Cu4MnSe4 in I-42m, at 8 GPa; PET-OMat-S (machine-learned potential) (remark: without LO-TO splitting); highest-frequency Γ mode without LO–TO splitting: 271 cm^-1
Sc2SiO5 in Cmc21, orthorhombic; r2SCAN; me*: 1.95 mₑ
Al2TaW in Cmmm, orthorhombic; PET-OMAD-S (machine-learned potential) (remark: without LO-TO splitting); highest-frequency Γ mode without LO–TO splitting: 343 cm^-1
YGaF6 in R-3; HSE06; theoretical smallest valence-to-conduction band gap at the same k-point: 9.226 eV
GaAcCaO4 in I4mm, tetragonal; MACE-MPA-0 (machine-learned potential); average volume per atom: 13.7 Å^3/atom
SrOBr in C2/m, monoclinic, under an applied pressure of 3 GPa; LDA (remark: without LO-TO splitting); highest-frequency Γ mode without LO–TO splitting: 851 cm^-1
Cu2SiS3 in Imm2, orthorhombic; MACE-MPA-0 (machine-learned potential); average volume per atom: 17.8 Å^3/atom
K2TaNbO6 in Imm2; r2SCAN; lowest optical-branch frequency at the BZ center (negative for an imaginary mode): -30.56 cm^-1; direction-averaged optical dielectric constant: 4.934; long-wavelength refractive index n∞ averaged over polarisation directions: 2.221; vs measured: KTa0.5Nb0.5O3 (alloy): refractive index 2.275 (film, at 488 nm)
Au3BaSi in I4mm, tetragonal; optB86b-vdW; DOS within ~0.2 eV of EF: 0.434 states/eV per atom
CoPdCu2N in P4/mmm; r2SCAN; ρ: 9.018 g/cm³; nearest-neighbor distance averaged over all atoms: 2.057 Å; unit-cell parameter a: 3.913 Å; c lattice constant: 3.686 Å; average distance from the Cu site to its 2 nearest neighbors: 1.956 Å
Sn2Mg2P3As in C2, monoclinic, (001) in-plane biaxial strain of +0.75%; PET-MAD-S 1.6 (machine-learned potential); elastic strain energy: 0.743 meV per atom; average in-plane normal stress (+ tensile, − compressive): 0.623 GPa
FrCoF6 in R-3; r2SCAN; maximum local spin moment: 1.464 μB
Ga5InP5Sb in P3m1, trigonal, (0001) in-plane biaxial strain of -1.2%; PBEsol; average volume per atom: 21.9 Å^3/atom
Ni2CoIrSi2 in P4mm, tetragonal; LDA; theoretical E_gap: 0.00 eV
HfZr3Sn2N2 in P3m1; HSE06; DOS within ~0.2 eV of EF: 0.344 states/eV per atom
RbZnSb in F-43m; PET-OMat-S (machine-learned potential); E_form: -0.02 eV/atom
CaCu2SiO4 in I-42m; PBEsol; E_form: -1.90 eV/atom
AtCl3 in Cmc21, orthorhombic, +5.4% [100]/[001] shear strain; r2SCAN+D3(BJ) (remark: without LO-TO splitting); highest-frequency Γ mode without LO–TO splitting: 319 cm^-1
PdRh2Hf in P4/mmm, tetragonal; r2SCAN; average volume per atom: 15.2 Å^3/atom
ZnPt2ScLa in I-4m2, tetragonal, (001) in-plane biaxial strain of -3%; HSEsol (remark: without LO-TO splitting); highest-frequency Γ mode without LO–TO splitting: 268 cm^-1
MgCa4Te2S3 in Imm2, orthorhombic; SevenNet-l3i5+D3(BJ) (machine-learned potential); E_form: -1.83 eV/atom
Sn2SSe3 in C2; PBEsol; aggregate shear-wave velocity VS: 1.269 km s⁻¹; Debye temperature ΘD from the average sound velocity: 135.7 K
Al4Mn3Fe in P4/mmm, tetragonal; SCAN; DOS within ~0.2 eV of EF: 0.600 states/eV per atom; near-EF spin polarization: -24.58 %; maximum local spin moment: 2.893 μB
Zn3Cd3SeTe5 in P3m1, trigonal, uniaxial strain ε = +2% along [0001]; HSE06 (remark: without LO-TO splitting); highest-frequency Γ mode without LO–TO splitting: 212 cm^-1
GaAl2Ag3Se6 in C2, monoclinic; r2SCAN; average volume per atom: 24.7 Å^3/atom
CuRh2Mg3 in P4/mmm, tetragonal; LDA; E_form: -0.35 eV/atom
VWTiC3 in P3m1, trigonal, (10-10) in-plane biaxial strain of -1%; PBEsol+SOC; DOS within ~0.2 eV of EF: 0.471 states/eV per atom
Zn2MgO3 in Immm, orthorhombic; r2SCAN+rVV10; theoretical E_gap: 2.42 eV; vs measured: Zn2MgO3 (alloy, P63mc): band gap 3.99 eV (film, optical transmission)
Ga7Hg in Fm-3m, cubic; PBEsol; lowest optical-branch frequency at the BZ center (negative for an imaginary mode): 15.76 cm^-1
ordered Mg0.5Cd0.5Se in P-4m2, tetragonal, (100) in-plane biaxial strain of +0.75%; r2SCAN+D4; theoretical E_gap: 1.86 eV
Ba2VO4 in I4/mmm, +3% biaxial strain in the (100) plane; HSE06; net spin moment: 0.14 Bohr magnetons per atom
GeCl4 in C2/c, monoclinic, under an applied pressure of 3 GPa; HSE06+D3(BJ) (remark: without LO-TO splitting); highest-frequency Γ mode without LO–TO splitting: 475 cm^-1